revPBE+D3 run on orthoferrite TmFeO₃ (remark: of the electrons alone, at long wavelengths) finished: optical index n = 3.40, optical anisotropy Δn = 0.233
r2SCAN+rVV10 run on AuLaSb₂ (#129) finished: ΔEf = -0.87 eV atom⁻¹
rev-vdW-DF2 run on calcite-type zinc carbonate finished: c33 = 150 GPa, c44 = 41.8 GPa, c66 = 68.8 GPa
rev-vdW-DF2 run on O₂₁Se₆Sr₄V₂ (#43) finished: volume = 14.8 A^3/atom [experiment: volume 14.90 Å³/atom (296 K, diffraction)]
r2SCAN+rVV10 run on copper(II) metaarsenite (CuAs₂O₄) (#135) (remark: the highest polar mode's) finished: frequency of the q = 0 transverse optical mode = 750 cm⁻¹
DFT (PBEsol) run on sodium chlorate (NaClO₃) (#198) finished: static dielectric constant = 5.6 [experiment: static permittivity 5.76 (301 K, unclamped, at 1 kHz)]
vdW-DF-cx run on SmCrO3 (Pnma) finished: a = 5.509 Å, cell parameter along the b axis = 7.599 Å, length of lattice vector c = 5.310 Å [experiment: a = 3.86 Å (perovskite, pseudocubic cell, on the paper's own axes)]
HSE06+D3 run on CrNaO₆Si₂ pyroxene finished: m_spin(Cr) = 2.42 μ_B [experiment: ordered moment 2.3 μB (for Cr)]
HSE06+D3 run on Ba₉O₃₀SrTi₁₀ (#75) finished: a = 8.776 Å, length of lattice vector c = 7.980 Å
r2SCANh run on Eu₃In₂P₄ (#58) finished: magnetic moment per atom = 2.33 μB per atom
DFT (PBE) run on GdNi (#63) finished: volume = 20.7 A^3/atom [experiment: volume 20.66 Å³/atom (diffraction)]
r2SCAN meta-GGA run on Cu₂InMn (#225) finished: magnetic moment per atom = 1.00 μB per atom [experiment: saturation moment per atom 0.988 μB (L21, spontaneous magnetisation at 4.2 or 5 K)]
PBE+D3 run on Bi₂Mo₂O₉ (#14) (remark: D3 may have made this false) finished: optical permittivity ε_opt = 5.38
optB88-vdW run on NaCl-type sodium iodide (remark: without LO-TO splitting) finished: highest phonon wavenumber at q = 0 (without LO–TO splitting) = 119 cm⁻¹ [experiment: NaI (Fm-3m): highest zone-centre phonon 115 cm⁻¹ (film, far-infrared transmission)]
r2SCANh run on Ca2Ta2O7 (C2) finished: theoretical minimum vertical gap between the valence and conduction bands = 4.82 eV
B3LYP run on chalcopyrite cadmium tin arsenide (#122) finished: ΔEf = -0.20 eV atom⁻¹ [experiment: formation enthalpy -60.7 kJ/mol]